Within PBEsol, mcconnellite (cuprous chromite) is found to have an a of 2.895 Å and a cell parameter along the c axis of 17.256 Å. Experiment gives CuCrO2 (R-3m) a = 2.973, c = 17.086 Å (delafossite 3R, ceramic, 300 K, hexagonal setting, powder XRD).
Within r²SCAN, niobium pentafluoride [C2/m] is found to have an a of 9.590 Å, a lattice parameter b of 14.437 Å, a cell parameter along the c axis of 5.027 Å and a β angle of 97.67 deg. In the lab, it shows a = 9.486, b = 14.297, c = 4.989 Å (single crystal, 100 K, single-crystal XRD, on the paper's own axes).
Ti₅Ge₃ [P6₃/mcm] was studied in RPBE, where its a equals 7.641 Å and its cell parameter along the c axis equals 5.262 Å. As measured, Ti5Ge3 (P63/mcm) has a = 7.556, c = 5.223 Å (polycrystal, powder XRD).
Within r2SCAN+rVV10, Cr₂₃C₆ [Fm-3m] is found to have an a of 10.620 Å. In the lab, it shows a = 10.638 Å (cubic).
Within HSEsol, T′-Nd2CuO4 [I4/mmm] is found to have an a of 3.914 Å and a cell parameter along the c axis of 12.117 Å. In the lab, Nd2CuO4 (I4/mmm) shows a = 3.942, c = 12.165 Å (tetragonal, ceramic, 298 K, powder X-ray diffraction).
cubic disodium sulfide was studied in r2SCAN+D4, where its a equals 6.494 Å. Experiment gives it a = 6.53 Å (fluorite, X-ray diffraction).
LuLa₃Se₆ [Pnnm] was studied in r2SCAN0, where its a equals 14.746 Å, its lattice parameter b equals 17.739 Å and its cell parameter along the c axis equals 4.180 Å. Experimentally, LuLa3Se6 (Pnnm) has a = 14.62, b = 17.574, c = 4.154 Å (single crystal, 193 K, single-crystal X-ray diffraction, on the paper's own axes).
B2 NiGa [Pm-3m] was studied in BEEF-vdW, where its a equals 2.936 Å. As measured, it has a = 2.896 Å.
Within r2SCAN+rVV10, zinc dibromide [I4₁/acd] is found to have an a of 11.204 Å and a cell parameter along the c axis of 21.837 Å. Experimentally, ZnBr2 (I41/acd) has a = 11.434, c = 21.8 Å.
tetragonal spinel zinc manganite was studied in PBE0, where its a equals 5.699 Å and its cell parameter along the c axis equals 9.310 Å. Experiment gives it a = 5.722 Å (hetaerolite).
Tl6SeI4 [P4/mnc] was studied in AM05, where its a equals 9.344 Å and its cell parameter along the c axis equals 9.798 Å. When it is measured, a = 9.18, c = 9.68 Å.
Within optB86b-vdW, cobalt(II) orthosilicate [Pnma] is found to have an a of 10.021 Å, a lattice parameter b of 5.910 Å and a cell parameter along the c axis of 4.852 Å. In the lab, it shows a = 10.296, b = 5.998, c = 4.781 Å (diffraction, on the paper's own axes).
C15 Fe₂Y was studied in rev-vdW-DF2, where its a equals 7.197 Å. As measured, Fe2Y (Fd-3m) has a = 7.37 Å (C15).
bismite (bismuth trioxide) was studied in HSEsol, where its a equals 5.796 Å, its lattice parameter b equals 8.150 Å, its cell parameter along the c axis equals 7.434 Å and its β angle equals 112.90 deg. Measurements on Bi2O3 (P21/c) find a = 5.849, b = 8.166, c = 7.51 Å (monoclinic alpha, P21/c setting, on the paper's own axes).
Within r²SCAN, CuNb3O8 [P21/c] is found to have an a of 7.523 Å, a lattice parameter b of 5.047 Å, a cell parameter along the c axis of 15.314 Å and a β angle of 107.35 deg. Experiment gives it a = 7.536 Å (powder X-ray diffraction, on the paper's own axes).
Within PBE+D3, BaTiSi3O9 [P-6c2] is found to have an a of 6.663 Å and a cell parameter along the c axis of 9.837 Å. As measured, BaTiSi3O9 (P-6c2) has a = 6.643, c = 9.757 Å (benitoite).
EuF2 [Fm-3m] was studied in vdW-DF-cx, where its a equals 5.791 Å. Experiment gives it a = 5.84 Å (CaF2 type).
Within PBE, rubidium metaborate [R-3c] is found to have an a of 13.290 Å and a cell parameter along the c axis of 8.053 Å. Experiment gives RbBO2 (R-3c) a = 13.157, c = 7.743 Å (293 K).
Within PBE0, InKS₂ [C2/c] is found to have an a of 11.104 Å, a lattice parameter b of 11.102 Å, a cell parameter along the c axis of 15.133 Å and a β angle of 100.88 deg.
L21 MnCo₂Si was studied in vdW-DF2, where its a equals 5.740 Å. In experiments on MnCo2Si (Fm-3m), a = 5.646 Å (powder X-ray diffraction).
Within PBE+D3, η-Sn₄Au [Ccce] is found to have an a of 6.581 Å, a lattice parameter b of 11.691 Å and a cell parameter along the c axis of 6.534 Å. When it is measured, a = 6.547, b = 11.757, c = 6.496 Å (X-ray diffraction, on the paper's own axes).
Within MS2, orthorhombic LaScO3 [Pnma] is found to have an a of 5.776 Å, a lattice parameter b of 8.085 Å and a cell parameter along the c axis of 5.659 Å. When it is measured, a = 5.791, b = 8.095, c = 5.68 Å (diffraction, on the paper's own axes).
Within revTPSS, pyrite-type osmium diselenide is found to have an a of 5.953 Å. Experimentally, it has a = 5.94 Å (C2 (pyrite type), diffraction).
Within PBE, tetragonal thallium indium diselenide [I4/mcm] is found to have an a of 8.275 Å and a cell parameter along the c axis of 6.967 Å. When it is measured, a = 8.064, c = 6.833 Å (diffraction).
Within r2SCAN+D3, Ti3O5(OH)2 [C2/m] is found to have an a of 15.774 Å, a lattice parameter b of 3.723 Å, a cell parameter along the c axis of 9.413 Å and a β angle of 98.31 deg.
L12 Rh₃Hf was studied in OFR2, where its a equals 3.898 Å. Experimentally, it has a = 3.916 Å (Cu3Au type).
Within revPBE+D3, orthorhombic barium orthosilicate is found to have an a of 7.516 Å, a lattice parameter b of 5.816 Å and a cell parameter along the c axis of 10.287 Å. As measured, Ba2SiO4 (Pnma) has a = 7.507, b = 5.811, c = 10.22 Å (powder XRD, on the paper's own axes).
beta-lead(IV) oxide was studied in rVV10, where its a equals 5.077 Å and its cell parameter along the c axis equals 3.500 Å. When PbO2 (P42/mnm) is measured, a = 4.946, c = 3.379 Å (rutile).
potassium tetraborate [P-1] was studied in r2SCANh, where its a equals 6.488 Å, its lattice parameter b equals 9.580 Å, its cell parameter along the c axis equals 10.376 Å, its angle between the b and c axes equals 89.35 deg, its β angle equals 77.35 deg and its γ equals 78.81 deg.
Within r2SCAN0, AlB2-type zirconium diboride is found to have an a of 3.159 Å and a cell parameter along the c axis of 3.530 Å. Experimentally, ZrB2 (P6/mmm) has a = 3.17 Å (AlB2 type).
titanium oxybromide [Pmmn] was studied in vdW-DF-cx, where its a equals 3.348 Å, its lattice parameter b equals 4.010 Å and its cell parameter along the c axis equals 7.956 Å. Measurements on it find a = 3.485 Å (short in-plane axis, on the paper's own axes).
SnZnLi₂Se₄ [Pc] was studied in HSE06, where its a equals 6.741 Å, its lattice parameter b equals 7.082 Å, its cell parameter along the c axis equals 10.751 Å and its β angle equals 128.80 deg. When SnZnLi2Se4 (Pc) is measured, a = 6.685, b = 7.03 Å (single crystal, 296 K, single-crystal X-ray diffraction, on the paper's own axes).